First-principles data

When ScY7O12 [R-3] is calculated with r²SCAN, the formation energy is -3.87 eV per atom.

When TaZrP2 [P63/mmc] is calculated with r²SCAN, the formation energy is -1.17 eV per atom.

When AgAsF7 [Imma] is calculated with r²SCAN, the formation energy is -1.97 eV per atom.

We ran r2SCAN+rVV10 on BiNaO2 [Cc] and found that its formation energy is -1.49 eV per atom.

We ran r2SCAN+rVV10 on SnAu2ZnTe4 [I-4] (spin-unpolarized) and found that its formation energy is -0.16 eV per atom.

When Tc2CsBr9 [P-6m2] is calculated with r2SCAN+rVV10, the formation energy is -0.81 eV per atom.

We ran r2SCAN+U on NiZnLiF6 [P42nm] and found that its formation energy is -2.41 eV per atom.

We ran HSEsol on PdCu2Cl4 [P-1] (spin-unpolarized) and found that its formation energy is -0.64 eV per atom.

When Cu2LaKAs2 [C2/m] is calculated with r²SCAN, the formation energy is -0.79 eV per atom.

We ran r²SCAN on SiTe4 [P-4] and found that its formation energy is 0.03 eV per atom.

When rhombohedral NbKO3 is calculated with GGA-PBEsol, the formation energy is -2.60 eV per atom. In the lab, NbKO3 (orthorhombic perovskite, Amm2) shows a formation enthalpy of -1336 kJ/mol (powder, 298 K, oxide melt solution calorimetry with thermochemical cycle).

We ran PBE0 on HfZnLi2O4 [I-4m2] and found that its formation energy is -2.50 eV per atom.

When PtUAs [P3m1] is calculated with r²SCAN, the formation energy is -1.01 eV per atom.

We ran GGA-PBE on Co3Pt [Pm-3m] and found that its formation energy is -0.05 eV per atom.

When VMnLa2O6 [C2/m] is calculated with r2SCAN+U, the formation energy is -3.13 eV per atom.

We ran r2SCAN+rVV10 on Rb2TeI6 [I4/m] and found that its formation energy is -0.89 eV per atom.

When MgNi2O4 [Imma] is calculated with r2SCAN+U, the formation energy is -1.60 eV per atom.

We ran r²SCAN on Zr3Pd3BeSb2 [P3m1] and found that its formation energy is -0.65 eV per atom.

When SnRbBr3 [Pnma] is calculated with r²SCAN, the formation energy is -1.32 eV per atom.

We ran GGA-PBE on TaEu2KO5 [Immm] and found that its formation energy is -2.75 eV per atom.

When AuPdGd2 [Fm-3m] is calculated with GGA-PBE, the formation energy is -0.82 eV per atom.

When ramsdellite TiO2 [Pnma] is calculated with GGA-PBE, the formation energy is -3.00 eV per atom. Experimentally, TiO2 (phase not stated) has a formation enthalpy of -944.7 kJ/mol (298 K).

We ran r2SCAN+rVV10 on AuKH2 [I4/mcm] and found that its formation energy is -0.29 eV per atom.

When Ac2NiCoO6 [P4/mmm] is calculated with r²SCAN, the formation energy is -2.50 eV per atom.